We ran AM05 on AuW3 in #223 ([111] axis strained uniaxially by +0.8%) and found that its atomic volume is 15.8 Å^3/atom.
We ran LDA on YRh2B2C in I4/mmm (at 20 GPa) and found that its calculated bandgap energy is 0.00 eV.
When MgNi6ScTi4 in #139 ([110] axis strained uniaxially by -2.4%) is calculated with r²SCAN, the density of states within about 0.4 eV of the Fermi energy is 0.930 states/eV per atom, the strain energy is 2.728 meV per atom and the tension-positive uniaxial stress is -2.749 GPa.
When Co4Ga3Pb in #123 is calculated with WC (remark: doubtful: it includes the strain energy of another functional's geometry), the formation energy per atom is -0.04 eV per atom.
We ran r²SCAN on AlHfMgO6Sc in #146 and found that its orientationally averaged effective hole mass (harmonic average) is 1.538 m_e, its shear modulus (VRH average) is 97.18 GPa, its aggregate Young's modulus Y (VRH) is 249.6 GPa, its elastic stiffness c11 is 357.1 GPa and its elastic stiffness c12 is 152.6 GPa.
We ran r²SCAN on Sb4N6O in Pnnm and found that its Debye temperature (elastic) is 281.8 K.
We ran MACE-MPA-0 (machine-learned potential) on Ni2CuIn2 in P-3m1 (+3% biaxial strain in the (0001) plane) and found that its atomic volume is 17.1 Å^3/atom.
We ran PBEsol on CuSnF6 in I4/m and found that its largest atomic spin magnetic moment is 0.764 μB.
When AlLaSe2 in #8 (pressure: 1.5 GPa) is calculated with PBEsol, the strong optical absorption onset E_onset at 10 μm⁻¹ is 1.112 eV, the R(589 nm) is 46.98 %, the refractive index at a wavelength of 589 nm is 3.260, the extinction coefficient k at 589 nm is 2.539, the refractive index at a wavelength of 193 nm is 1.659 and the extinction coefficient k at 193 nm is 2.390.
When Ba2MnO6V in #225 (pressure: 10 GPa) is calculated with PBEsol+DMFT, the calculated bandgap energy is 0.00 eV.
When N5Ta2W3 in #38 (pressure: 2.5 GPa) is calculated with PBEsol, the atomic volume is 10.2 Å^3/atom.
When Co9Ta2W in #160 is calculated with MACE-MPA-0 (machine-learned potential), the elastic stiffness c44 is 98.06 GPa, the Poisson's ratio (Voigt–Reuss–Hill average) is 0.297, the longitudinal wave speed cL in a polycrystal is 5.638 km/s, the S-wave velocity of the polycrystalline material is 3.032 km/s and the Debye temperature (elastic) is 440.3 K.
When Bi2FeO6 in #58 (pressure: 10 GPa) is calculated with r²SCAN, the longest Bi bond length in the first coordination shell is 2.238 angstrom and the volumetric change is -11.48 %.
When Rh3IrAl4 in P4/mmm (-2% biaxial strain in the (110) plane) is calculated with TM, the density of states within about 0.2 eV of the Fermi energy is 0.276 states/eV per atom.
We ran PBEsol on GaO7ScZn4 in #194 (remark: without LO-TO splitting) and found that its top zone-centre optical mode is 648 cm-1.
When Ba2CdF6 in I4/mmm is calculated with PET-MAD-S 1.6 (machine-learned potential), the lowest q = 0 optical phonon frequency ν_opt (minus sign if imaginary) is -44.09 cm-1.
When orthorhombic MnCoSi in Pnma is calculated with MACE-MPA-0 (machine-learned potential), the atomic volume is 12.0 Å^3/atom. Experimentally, it has a volume of 12.34 Å³/atom (diffraction).
When AgFe2Ti3 in #123 is calculated with r²SCAN, the bulk modulus B is 159 GPa.
When CaO6PPd in #149 is calculated with PBEsol (remark: doubtful: the average over energy may be far from the value at the Fermi level itself, and can even change the other way), the density of states within about 0.2 eV of the Fermi energy is 0.683 states/eV per atom.
We ran HISS on AlCrGaInO6 in #146 (magnetic configuration: parallel) and found that its net magnetization is 0.30 μB per atom.
When HfPt2S6 in P-31m is calculated with HSE06+D3(BJ), the calculated minimum direct band gap is 2.108 eV.
We ran r²SCAN on Ca2CdO3 in P-3m1 (on the lattice of Ca2MgO3) and found that its elastic stiffness c13 is 144.6 GPa, its elastic stiffness c33 is 281.1 GPa, its elastic stiffness c44 is 94.93 GPa, its Poisson's ratio (Voigt–Reuss–Hill average) is 0.310, its longitudinal wave speed cL in a polycrystal is 7.532 km/s and its S-wave velocity of the polycrystalline material is 3.955 km/s.
When ordered W0.75Mo0.25SeTe in #8 (ε = +2% along [100], all other strain components zero) is calculated with MACE-MPA-0+D3(BJ) (machine-learned potential), the strain energy is 1.717 meV per atom and the tension-positive uniaxial stress is 1.162 GPa.
We ran MACE-MPA-0 (machine-learned potential) on BiCuIn2 in #160 and found that its atomic volume is 25.4 Å^3/atom.